DFT results

We ran B3PW91 on CdI2-type hafnium diselenide (+2.25% shear strain between [11-20] and [0001]) and found that its computed minimum direct energy gap is 2.548 eV. Experiment gives unstrained HfSe2 (1T, P-3m1) a smallest direct gap of 2.02 eV (reflectivity).